r2SCAN+rVV10 run on K3NpSe6Sr2 [C2/m, monoclinic] finished: field gradient Vzz (Sr) = 2.22 ×10²¹ V/m², field gradient's asymmetry (Sr) = 0.09, quadrupole coupling size (Sr) = 16.4 MHz, highest NQR line (Sr) = 2.73 MHz
r2SCAN meta-GGA run on AlAuBa [P4/nmm, tetragonal], Mössbauer hyperfine parameters of 197Au finished: quadrupole splitting (Au) = 0.64 mm/s, field gradient Vzz (Au) = 6.02 ×10²¹ V/m², field gradient's asymmetry (Au) = 0.00
r2SCAN meta-GGA run on Cu3PtY4 [Pmm2, orthorhombic] finished: field gradient Vzz (Pt) = -21.2 ×10²¹ V/m², field gradient's asymmetry (Pt) = 0.45
HSE06 + spin-orbit coupling run on gold(I) iodide [P42/ncm, tetragonal] finished: undoped Seebeck coefficient (900 K) = 84 μV/K
r2SCAN+rVV10 with HSE06 band edges run on As4Ca3In2 [Pnnm, orthorhombic], Gd(Ca) defect, Wyckoff site 2a, (x, y, z) = (0, 0, 0), atomic chemical potentials minimizing the defect formation energy finished: formation energy with Fermi level in mid gap = 0.60 eV
r2SCAN shifted to the HSE06 gap run on ordered K0.5Na1.5CuP [Pm, monoclinic] finished: direct absorption at 589 nm = 11 per μm
r2SCAN + spin-orbit coupling run on AsBiSe3 [P21/m, monoclinic], p-type conduction (remark: The undoped crystal's own electrons and holes change the coefficient by 10 μV/K or more up to 10¹⁸ per cm³ at 300 K, up to 10¹⁹ at 600 K and up to 10²⁰ at 900 K, and the second set's often at heavier doping and lower temperature too. Those values hang on the gap, and on giving electrons and holes the same relaxation time. r2SCAN usually makes a gap too narrow. HSE06 gives these bands a gap of 0.30 eV) finished: Seebeck coefficient at 300 K (doping 1e+21 per cm³) = 38 μV/K
r2SCANh run on FeO4V2 [Fd-3m, cubic] finished: spin moment of Fe = 3.30 μB, spin moment of V = 1.53 μB; vs experiment: ordered moment = 0.85 μB (spinel, for V)
HSE06 hybrid DFT run on I6K2Np [R-3, rhombohedral] finished: computed layer band gap = 2.40 eV
r2SCAN + spin-orbit coupling run on Sb4SiTe7 [P-3m1, trigonal] (remark: The undoped crystal's own electrons and holes change the coefficient by 10 μV/K or more up to 10¹⁸ per cm³ at 300 K, up to 10¹⁹ at 600 K and up to 10²⁰ at 900 K, and the second set's often at heavier doping and lower temperature too. Those values hang on the gap, and on giving electrons and holes the same relaxation time. r2SCAN usually makes a gap too narrow. HSE06 gives these bands a gap of 0.08 eV) finished: undoped Seebeck coefficient (a, 300 K) = 45 μV/K, undoped Seebeck coefficient (a, 600 K) = 58 μV/K, undoped Seebeck coefficient (a, 900 K) = 37 μV/K, undoped Seebeck coefficient (c, 600 K) = 246 μV/K
HSE06 hybrid DFT run on Na2ErBiS4 [P2/m] (remark: 4f levels left out) finished: computed band gap with spin-orbit coupling = 2.23 eV, computed least direct gap with spin-orbit coupling = 2.35 eV
r2SCAN meta-GGA run on GeIrNi2 [P4/mmm, tetragonal] finished: spin wave stiffness = 469 meV Å², exchange stiffness = 3.4 pJ/m
r2SCAN + spin-orbit coupling run on CaMn2O4 [P-1] finished: orbital moments (spins along [1 0.47 −0.39], Mn) = -0.019 μB, orbital moments (spins along [1 −0.66 0.82], Mn) = -0.002 μB
HSE06 hybrid DFT run on Si2N2O [Cmc21], C on N's site next to O on N's site finished: binding energy (positive if they attract) (Fermi level at the valence band's top) = 0.00 eV
r2SCAN + spin-orbit coupling run on MnCrS4 [C2/m] finished: orbital moments (spins along b, Mn) = 0.003 μB, orbital moments (spins along [−0.08 0 1], Mn) = 0.002 μB, orbital moments (spins along [−0.08 0 1], Cr) = -0.017 μB
r2SCAN with HSE06 band edges run on PbAs2O6 [P-31m], interstitial Pb, in the growth that favours it most (remark: further charges may be stable) finished: formation energy with Fermi level at valence band top (charge +2) = 0.08 eV
r2SCAN+U run on Ca6O8V [I4/mmm, tetragonal] finished: Curie Weiss temperature = 0.20 K
r2SCAN + spin-orbit coupling run on CoNi [P4/nmm, tetragonal] finished: magnetic anisotropy constant = -0.43 MJ/m³, magnetic anisotropy energy = -0.028 meV per magnetic atom; vs experiment: Co0.5Ni0.5 (alloy, Fm-3m): magnetic anisotropy constant = -0.0108 MJ/m³ (293 K, K1; composition in %)
r2SCAN meta-GGA run on BrO4Y3 [Cmcm, orthorhombic] finished: hole polaron mass = 8.9 m_e
r2SCAN+U+rVV10 run on Cl8Fe2Os [P-1, triclinic] finished: hole mass (at 3° from b) = 3.9 m_e, hole mass (at 4° from a) = 12 m_e
r2SCAN meta-GGA run on Pt2TiAl [Pmmn] finished: lowest plasmon = 13.29 eV, width of hyperbolic range = 0.00 eV
HSE06 hybrid DFT run on bismuth selenite [P21/c, monoclinic], electron transport finished: Seebeck coefficient at 300 K (doping 1e+21 per cm³) = -59 μV/K
HSE06 + spin-orbit coupling run on Si/Si0.125Ge0.84375Sn0.03125 on Si(110) finished: hole barrier from the first layer into the second = -1.018 eV, computed first layer's gap = 1.123 eV, computed second layer's gap = 0.123 eV
HSE06 hybrid DFT run on aluminum-nitrogen glass (50 at.% Al and 50 at.% N), N(i) defect (remark: this method missed its lab check in oxides; a learned potential made the glass; only 3 of 6 sites gave a value) finished: standard deviation over sites of the vertical level above valence band (charge -2 to -1) = 0.22 eV